Mn2NiO3 [P-3m1]
functional: r2SCAN+rVV10
largest spin moment on one atom: 4.120 μB

Cd7S5Se2 [R3m], neutral Cd vacancy (site 4 of 7), 42-atom cell
functional: LDA
net spin moment of the cell: 0.001 μB
largest spin moment on one atom: 0.000 μB

GaAl3O6 [R3]
functional: HSE06@PBE
calculated band gap: 6.66 eV
measured: GaAl3O6 (alloy, R-3c): band gap = 7.88 eV (film, XPS energy-loss onset)

HfSn4S10 [C2/m]
functional: MACE-MPA-0+D3(BJ) (machine-learned potential)
shear modulus (Hill average): 25.21 GPa
Young's modulus (Hill average): 63.37 GPa
Poisson's ratio (Hill average): 0.257